crystal; symmetry; theory; volume [Å³ per atom]; expt.
Sn2VO6; C2/m; r²SCAN+U+rVV10; 12.2; -
In3Fe4CoO12; P6_3/mmc; r²SCAN+U; 11.5; -
Pd6CoSr2; Fm-3m; r2SCAN; 19.0; -
nickel tantalate; R3; r²SCAN+U; 12.0; NiTa2O6 (P42/mnm): volume = 11.33 Å³/atom (diffraction)
AlSrO2F; P31c; r2SCAN; 14.9; -
Bi2Ba2OSe4; P2_1/m; r2SCAN; 31.6; -
KSbTeSe; Pbcm; vdW-DF-cx; 32.3; -
GaSiO2; R-3m; r2SCAN; 13.0; -